{"formula": "Ni2TiAl", "sg": "Fm-3m", "xc": "r2SCAN", "volume [Å³ per atom]": 12.5}
{"formula": "Zr2InC MAX phase", "xc": "B3LYP", "elastic constant C33 [GPa]": 218, "elastic constant C44 [GPa]": 69.5, "elastic constant C66 [GPa]": 93.1}
{"formula": "T′-phase neodymium copper oxide", "xc": "PBEsol+U, on the crystal relaxed again in that, with a U of 7 eV on Cu", "highest phonon at Γ with LO-TO splitting [cm⁻¹]": 577}
{"formula": "bcc columbium", "xc": "optB86b-vdW", "lattice constant a [Å]": 3.289, "lab value": "a = 3.301 Å (cubic)"}
{"formula": "BeAl2O4 (beryllium aluminium oxide)", "sg": "Pnma", "xc": "LDA", "static dielectric constant": 8.8, "lab value": "static permittivity = 8.93 (chrysoberyl)"}
{"formula": "Zn2SiO4", "sg": "R-3", "xc": "PBE", "lattice constant a [Å]": 14.125, "lattice constant c [Å]": 9.403, "lab value": "a = 13.938, c = 9.31 Å (willemite)"}
{"formula": "cubic silicon diarsenide", "xc": "PBEsol", "formation energy [eV per atom]": -0.01, "lab value": "SiAs2 (Pbam): formation enthalpy = -11.1 kJ/mol (298 K, direct synthesis drop calorimetry)"}
{"formula": "scheelite-type lead molybdenum oxide", "xc": "r2SCAN0", "lattice constant a [Å]": 5.436, "lattice constant c [Å]": 12.018, "lab value": "a = 5.434, c = 12.107 Å (diffraction)"}
{"formula": "Tl2O3 (dithallium trioxide)", "sg": "Ia-3", "xc": "r2SCAN0", "calculated least direct gap [eV]": 1.23, "lab value": "band gap = 1.6 eV (avicennite)"}
{"formula": "galena (PbS)", "sg": "Fm-3m", "xc": "BLYP", "remark": "of the electrons alone, at long wavelengths", "refractive index": 3.76, "birefringence": 0.000, "lab value": "refractive index = 3.91 (average index)"}
{"formula": "rock-salt potassium bromide", "sg": "Fm-3m", "xc": "r2SCAN0", "formation energy [eV per atom]": -2.05, "lab value": "formation enthalpy = -94.12 kcal/mol (NaCl type, 298 K)"}
{"formula": "lacunar spinel AlV4S8", "sg": "F-43m", "xc": "PBE+U", "spin moment of V [μB]": 1.69}
{"formula": "CeNi2Al3", "sg": "P6/mmm", "xc": "optB86b-vdW", "formation energy [eV per atom]": -0.59}
{"formula": "Cr7C3 (heptachromium tricarbide)", "sg": "Pnma", "xc": "HSE06", "calculated least direct gap [eV]": 0.33}
{"formula": "sanmartinite (zinc tungsten oxide)", "xc": "LDA", "electronic permittivity": 5.54}
{"formula": "CsCl-type caesium iodide", "xc": "AM05", "isotropic shear modulus [GPa]": 5.62, "isotropic Young's modulus [GPa]": 14.1, "isotropic Poisson's ratio": 0.253, "elastic constant C11 [GPa]": 21.1, "elastic constant C12 [GPa]": 3.7, "elastic constant C13 [GPa]": 3.7, "lab value": "shear modulus = 7.2 GPa, Young's modulus = 18 GPa, Poisson's ratio = 0.26 (CsCl type), C11 = 27.37 GPa (single crystal, 4.2 K), C12 = 6.61 GPa (CsCl type, single crystal, 298 K)"}